As measured, Eu3O4Br (Cmcm) has a formation enthalpy of -2500 kJ/mol (give or take 0.028, at 298 K, from vapour pressures by Knudsen effusion). We ran r2SCAN+rVV10 on Eu₃O₄Br (Cmcm) and found that its formation energy from the elements is -3.02 eV atom⁻¹. When SrMnO2 (P2/m) is calculated with r2SCAN+U, the density is 5.25 g/cm^3 and the formation energy with respect to competing phases is 40 meV/atom. When Cs3AgI4 (P-421c) is calculated with DFT (PBE), the average volume per atom is 50.6 Å3/atom. When CaNi2Si (P63/mmc) is calculated with r2SCAN meta-GGA, the total magnetic moment per atom is 0.00 μ_B/atom.